{"compound": "LiNbO2", "space_group": "P63/mmc", "method": "r2SCANh", "mean atomic volume [A^3/atom]": 9.4, "experiment": "volume 9.66 Å³/atom (diffraction)"}